Calculated properties

DFT-r2SCAN predicts that Hg2CaO3 [Cmcm] has a volume of 16.6 Å³ per atom.
DFT-r2SCAN predicts that Ti3N [P6_322] has a volume of 13.8 Å³ per atom.
DFT-r2SCAN gives VO2F [Cc] a volume of 12.2 Å³ per atom.
DFT-r2SCAN gives CdSc2S4 [Cmcm] a volume of 20.3 Å³ per atom.
r²SCAN+U predicts that VSiO3 [C2/c] has a volume of 10.5 Å³ per atom.
DFT-r2SCAN gives Be3N2 [Cmc2_1] a volume of 10.4 Å³ per atom. In the lab, Be3N2 (Ia-3) shows a volume of 6.75 Å³/atom (diffraction).
DFT-r2SCAN predicts that Mo2O3 [P4/mbm] has a volume of 13.4 Å³ per atom.
DFT-r2SCAN gives MnNi2CuNa4F12 [Cc] a volume of 11.9 Å³ per atom.
DFT-r2SCAN predicts that V2CrCN2 [P3m1] has a volume of 8.4 Å³ per atom.
DFT-r2SCAN gives SnHfSrS5 [P2_1/m] a volume of 23.7 Å³ per atom.
DFT-r2SCAN predicts that Cr5B2 [C2/c] has a volume of 10.0 Å³ per atom.
r²SCAN+rVV10 gives CdCo2NbP3 [P3m1] a volume of 14.4 Å³ per atom.
r²SCAN+rVV10 predicts that SnSiO4 [P-42_1m] has a volume of 9.8 Å³ per atom.
DFT-r2SCAN gives Pd9Pb [P4/mmm] a volume of 15.7 Å³ per atom.
r²SCAN+U gives MoCuO3 [R-3c] a volume of 10.7 Å³ per atom.
r²SCAN+U gives post-spinel V2NaO4 a volume of 10.1 Å³ per atom. Experimentally, V2NaO4 (C2/c) has a volume of 11.58 Å³/atom (293 K, diffraction).
DFT-r2SCAN predicts that Nb2TaLiN4 [Pnn2] has a volume of 10.1 Å³ per atom.
DFT-r2SCAN gives Au3YP2 [C2/m] a volume of 20.8 Å³ per atom.
r²SCAN+rVV10 gives GeSi2P4 [P-1] a volume of 16.9 Å³ per atom.
DFT-r2SCAN gives Zn2Mg2SiN4 [I-42m] a volume of 11.3 Å³ per atom.
DFT-HSE06 gives Mn4BiCsTe3 [Amm2] a volume of 38.2 Å³ per atom.
DFT-r2SCAN gives Ti2PtO6 [Pnnm] a volume of 10.6 Å³ per atom.
DFT-r2SCAN gives Ga2MoSi [P2_1/c] a volume of 18.4 Å³ per atom.
DFT-r2SCAN gives ZrSc2O5 [P2_1/c] a volume of 11.7 Å³ per atom.